compound & symmetry & case & theory & volume per atom [Å^3/atom] & expt. \\
\hline
K₂PbHfTe₄ & P2/m & at 1 gigapascals & PBEsol & 33.0 & - \\
ScAuPtZn & F4̄3m & - & PET-OMat-S (machine-learned potential) & 17.1 & - \\
ordered Mg₀.₇₅Zn₀.₂₅Te & I4̄2m & - & r²SCAN+rVV10 & 32.0 & - \\
BaSrAgBi & F4̄3m & biaxially strained by +3% in the (111) plane & r2SCAN & 36.3 & - \\
PtAu3 & P-6m2 & - & EAM (force field) & 16.6 & - \\
LiAlS2 & I-42d & - & PET-OMat-S (machine-learned potential) & 20.1 & - \\
zinc-blende CdSe & F-43m & - & AM05 & 28.7 & CdSe (P63mc): volume = 28.05 Å³/atom (diffraction) \\
LuScTe₂BrCl & Pmm2 & biaxially strained by -3% in the (001) plane & r²SCAN+D3(BJ) & 29.5 & - \\
CsRbI2 & P-6m2 & - & vdW-DF-cx & 51.8 & - \\
ScNiAl2 & Cmcm & - & vdW-DF-C09 & 15.7 & - \\
AlSb₂O₄Br & P4/mmm & - & HSE06 & 14.4 & - \\
In3GaTeS3 & Pm & - & PET-MAD-S 1.6 (machine-learned potential) & 26.0 & - \\
Y2GaAlC & P4/mmm & - & PET-OMat-S (machine-learned potential) & 19.4 & - \\
TaMoN₂ & P321 & - & PET-OMAD-S (machine-learned potential) & 10.9 & - \\
TlCdInI₃Br₃ & P1 & - & PBEsol & 36.7 & - \\
CuAgGa₂Br₈ & C2 & - & r²SCAN+D3(BJ) & 30.0 & - \\
Pb₄CdS₃Se₂ & I4mm & - & optB86b-vdW & 26.3 & - \\
CdSnAsBi & I2₁2₁2₁ & - & HSE06 & 32.8 & - \\
Au₂AgNiIn₂ & P4̄m2 & - & PBEsol & 20.0 & - \\
Rb₂TaF₄ & Fmmm & - & PBEsol & 18.6 & - \\
ordered Sn₀.₅Ge₀.₅ & P6₃mc & +1% [0001] uniaxial strain & GFN1-xTB (tight binding) & 28.4 & - \\
Ge₂AlTaO₆ & Pmm2 & - & PBEsol & 11.7 & - \\
AlInSSe₂ & Cc & - & PET-OMAD-S (machine-learned potential) & 25.9 & - \\
Cs4TlBr5 & I4 & +0.5% biaxial strain in the (001) plane & r2SCAN & 47.0 & - \\
magnesite (magnesium carbonate) & R3̄c & at 10 gigapascals & LDA & 8.3 & MgCO3 (R-3c) at ambient pressure: volume = 9.32 Å³/atom (diffraction) \\
Cs3RbO4 & C2 & - & MACE-MPA-0 (machine-learned potential) & 27.4 & - \\
Na₂Pd₃ & Immm & - & MACE-MPA-0 (machine-learned potential) & 21.3 & - \\
Sc₂VAlN & P4/mmm & - & LDA & 14.6 & - \\
ZnSe (zinc monoselenide) & - & - & N12-SX & 22.8 & volume = 22.76 Å³/atom (diffraction) \\
CsClI₆ & R3̄m & - & r2SCAN & 48.0 & - \\
Au3Cu & Pm-3m & - & WC & 15.8 & volume = 15.76 Å³/atom (diffraction) \\
Li₂AgAl & F4̄3m & - & r²SCAN+SOC & 15.4 & volume = 16.00 Å³/atom (diffraction) \\